Simulation summary

RPBE gives FeBiBa₂S₅ (Pnma) a spin moment of Fe of 3.35 μB. In the lab, it shows an ordered moment of 3.78 μB (orthorhombic Pnma, for Fe, neutron powder diffraction).

RPBE gives L12 PtFe₃ (Pm3̄m) a spin moment of Fe of 2.84 μB and a spin moment of Pt of 0.39 μB. Measurements on PtFe3 (Pm-3m) find an ordered moment of 2.7 μB (ordered fcc, for Fe) and an ordered moment of 0.5 μB (Cu3Au type, for Pt, 4.2 K, atomically ordered).

revPBE+D3 predicts that orthorhombic iron ditelluride has a spin moment of Fe of 0.00 μB.

AM05 gives ilmenite (iron(II) titanate) a spin moment of Fe of 3.33 μB. In the lab, it shows an ordered moment of 4 μB (ilmenite, for Fe).